Calculations on calcite-type FeCO$_3$ with GGA-PBE (remark: not the ground state) yield a cell volume per atom of 9.9 Å3/atom. Measurements on it find a volume of 9.75 Å³/atom (diffraction).